SevenNet-l3i5 (machine-learned potential) predicts that pyrochlore neodymium iridate (+1.5% isotropic strain within the (001) plane) has a volume of 13.2 Å³/atom.
PBEsol gives ordered Si0.5Ge0.5 (space group Pmma) a volume of 21.3 Å³/atom.
BLYP gives TiVSiGe (space group Pmm2) a volume of 15.6 Å³/atom.
PBE gives AuCuSn2 (space group P-3m1) (uniaxial strain ε = -4.5% along [1-100]) a volume of 21.2 Å³/atom.
PBEsol predicts that WP2 (tungsten diphosphide) (space group C2/m) (uniaxial strain ε = +1.6% along [010]) has a volume of 14.6 Å³/atom. Experiment gives unstrained WP2 (C2/m) a volume of 14.60 Å³/atom (diffraction).
PBE gives ordered InP0.5Sb0.5 (space group R3m) a volume of 31.6 Å³/atom.
PBE predicts that Li3Co4O4F3 (space group I4/mmm) has a volume of 9.2 Å³/atom.
PBE predicts that LuYCo4 (space group F-43m) (uniaxial strain ε = +2% along [110]) has a volume of 15.1 Å³/atom.
MACE-MPA-0 (machine-learned potential) predicts that Mg2NbGeO6 (space group R3) has a volume of 10.8 Å³/atom.
rVV10 predicts that otavite (cadmium carbonate) (+3% isotropic strain within the (0001) plane) has a volume of 12.0 Å³/atom. When unstrained CdCO3 (R-3c) is measured, the volume is 11.39 Å³/atom (diffraction).
optB88-vdW gives AgBiO2 (space group R-3m) a volume of 19.3 Å³/atom.
PBE+D3 gives BaCaMg4Sb4 (space group P2/m) a volume of 30.1 Å³/atom.
CHGNet 0.3.0 (machine-learned potential) gives Ni3O4 (space group Fd-3m) a volume of 10.3 Å³/atom.
MACE-MPA-0 (machine-learned potential) gives ordered HgSe0.5Te0.5 (space group P3m1) a volume of 34.1 Å³/atom.
PBEsol gives NaLiCu2Se2 (space group P4mm) (+1.5% uniaxial strain along [001]) a volume of 17.4 Å³/atom.
r2SCAN predicts that YSc2Ga2N5 (space group Imm2) (uniaxial strain ε = +0.8% along [001]) has a volume of 11.5 Å³/atom.